Calculated properties

* MnNi2 in I4_1/amd: DFT (r2SCAN) elongation of the equilibrium crystal habit 1, flatness of the Wulff polyhedron 1.04, average surface energy of the equilibrium crystal shape 2.205 J/m2, formation energy of a 5 nm nanoparticle 0.006 eV per atom, degree of sphericity of the equilibrium crystal habit 0.96
* Na2Ba2FeTi3Si4O18 in P1: r2SCAN+U computed bandgap 1.42 eV
* ordered Sc0.25Ga0.75N in Cm: r2SCAN+rVV10 heat of formation -0.95 eV per atom
* Bi3SbO7 in P-1: a symmetry test for polarity (on r2SCAN's structure) ideal polarisation reversal field 0 MV/cm
* CuTi4V7O28 in P1: DFT (r2SCAN) crystal density 2.81 g/cm³, signed distance to the hull of all other phases (positive above) 99 meV/atom, E_coh per atom 5.85 eV per atom
* Y2In in Pnma, (012) slab: DFT (r2SCAN) surface energy 1.10 J/m2
* LuB12 in Fm-3m, (331) surface: r2SCAN+rVV10 work function φ 4.10 eV; vs expt.: LuB12 (phase not stated): work function = 4.3 eV (compact sample, effective value at 1900 K, thermionic emission)
* W2CuAl5 in P-4m2: r2SCAN+rVV10 modulus of rigidity 118 GPa, elastic modulus 288 GPa
* Lu2OsIr3 in P6_3/mmc: DFT (r2SCAN) modulus of rigidity 91 GPa, elastic modulus 242 GPa
* Pd16B3 in C2/c: DFT (r2SCAN) elongation of the equilibrium crystal habit 1.02, flatness of the Wulff polyhedron 1.007, dominant facet family's share of the equilibrium crystal shape (ECS) area 17 %, average surface energy of the equilibrium crystal shape 1.65 J/m2, formation energy of a 5 nm nanoparticle -0.040 eV per atom, degree of sphericity of the equilibrium crystal habit 0.97
* Mg3Pd7As4 in C2/m: DFT (r2SCAN) crystal density 7.97 g/cm³, signed distance to the hull of all other phases (positive above) 43 meV/atom, E_coh per atom 3.76 eV per atom, N(EF) 0.36 per eV per atom
* AlGeTe in R-3m: DD-r2SCANH with spin-orbit coupling minimum direct energy gap less the fundamental gap with the dielectric-dependent hybrid DD-r²SCANH 0.00 eV
* RuRh16Pt7 in Cm: DFT (r2SCAN) modulus of rigidity 143 GPa, elastic modulus 368 GPa
* BaGd2Te4 in Pnma, V_{Gd}^{×}: DFT (r2SCAN) net magnetic moment of the vacancy supercell relative to the pristine supercell 7.15 μB
* Ag2ZnSnTe4 in I-4: G0W0@r2SCAN computed difference between the direct and fundamental G0W0 band gaps without excitonic effects 0.00 eV
* Sb4TeS2 in R-3m, (0001) slab: r2SCAN+D4 surface energy 0.17 J/m2
* FeSi-type CoSi, slab: large: DFT (r2SCAN) (remark: −0.26 eV on another face) *H2O adsorption energy ΔE from r2SCAN -0.71 eV
* ordered Sn0.75Ge0.25 in P-4m2: DFT (r2SCAN) heat of formation 0.04 eV per atom
* chalcopyrite CdGeP2 in I-42d: hybrid DFT (HSE06) computed minimum vertical gap between the valence and conduction bands 1.75 eV, computed band gap in the presence of spin-orbit coupling 1.74 eV; vs expt.: band gap = 1.72 eV, band gap = 1.8 eV
* Ge4SeS3 in P-1, Sn on Se's site: r2SCAN+rVV10, against HSE06's band edges donor transition level below the conduction band minimum 1.40 eV, acceptor ionization energy ΔEA from the valence band edge 0.87 eV, deepest defect level measured from the nearest band edge 0.76 eV, photon energy ħω_max at the maximum of the defect emission band 0.66 eV, classical capture barrier height in the configuration coordinate diagram 0.50 eV
* Mg8Zn3GeTe12 in P1: r2SCAN+rVV10 K0 40 GPa
* Cu2CdGeTeSe3 in Cm, (010) surface: DFT (r2SCAN) surface energy 0.43 J/m2
* Ga2BiP in I-42d, Ge_{P}: a hydrogen-like model (on r2SCAN's band mass) (remark: a hydrogen-like estimate) acceptor ionization energy ΔEA from the valence band edge 0.01 eV, deepest defect level measured from the nearest band edge 0.01 eV
* Sr2P2S6 in P2_1/c: the study of doping limits (r2SCAN, against HSE06's band edges) n-type doping limit below the conduction band minimum 1.248 eV
* PbZr15O32 in P1: DFT (r2SCAN) net spin moment 0.00 Bohr magnetons per atom
* Hg3SeS2 in Cc: HSE06+D3 net spin moment 0.00 Bohr magnetons per atom
* 1T-ZrTe2 in P-3m1: r2SCAN+rVV10 surface energy for the energetically favored orientation and termination 0.18 J/m2, electron work function for the energetically most favorable surface orientation and termination 5.04 eV
* LaAu2In4 in Pnma, F_{i}: DFT (r2SCAN) interstitial fluorine binding energy 2.88 eV, volume occupied by a single inserted F atom 15.8 Å3, M_tot(host cell + one F atom) − M_tot(host cell) 0.00 μB
* YFeSi2 in Cmcm: DFT (r2SCAN) heat of formation -0.60 eV per atom
* cubic Zn2Ti3O8, N_{O}: the study of a defect (r2SCAN, against HSE06's band edges) defect formation energy at mid-gap on the lowest-energy site under the most favorable growth conditions 2.20 eV
* HgAu2GeTe3S in Cm, (20-1) slab: r2SCAN+rVV10 (remark: perhaps lowered by a distortion) surface energy 0.33 J/m2
* HfNiAu in I4mm: DFT (r2SCAN) crystal density 14.88 g/cm³, signed distance to the hull of all other phases (positive above) 16 meV/atom, E_coh per atom 5.36 eV per atom, N(EF) 0.34 per eV per atom